First-principles data

| compound | symmetry | method | result | measured |
|---|---|---|---|---|
| Li2BeSiO4 | Pc | PBEsol | lattice parameter a 4.701 angstrom; unit-cell parameter b 4.943 angstrom; cell parameter along the c axis 7.699 angstrom; mass density 2.695 g cm⁻³; mean NN distance 1.716 angstrom; cell angle beta (conventional cell) 127.6 ° | a = 4.702 Å (single crystal, single-crystal X-ray diffraction, on the paper's own axes), density = 2.688 g/cm³ (liberite) |
| Ti₂CrC₂N | I4mm, no. 107 | PBEsol | magnetic moment per atom 0.21 μ_B/atom | - |